Simulation summary

When V₂GaC MAX phase ((0001) biaxial strain, ε = -1%) is calculated with r2SCAN meta-GGA, the a-axis length is 2.888 Å, the c is 12.88 Å, the crystal density is 6.551 g/cm³, the mean nearest-neighbour (NN) spacing is 2.175 Å, the minimum first-shell distance around Ga is 2.690 Å and the largest Ga–ligand distance in the first coordination shell is 2.888 Å. Experimentally, unstrained V2GaC (P63/mmc) has a = 2.937, c = 12.875 Å (295 K, powder XRD) and a density of 6.39 g/cm³ (theoretical density from lattice parameters). When SmSF in P4/nmm (at 4 GPa) is calculated with DFT (PBEsol), the a-axis length is 3.802 Å, the c is 6.747 Å, the crystal density is 6.858 g/cm³, the mean nearest-neighbour (NN) spacing is 2.562 Å, the minimum first-shell distance around Sm is 2.443 Å and the largest Sm–ligand distance in the first coordination shell is 2.443 Å. When SmSF (P4/nmm) at ambient pressure is measured, a = 3.872, c = 6.875 Å (diffraction). When SmSF (tetragonal PbFCl type, P4/nmm) at ambient pressure is measured, the density is 6.49 g/cm³ (X-ray density).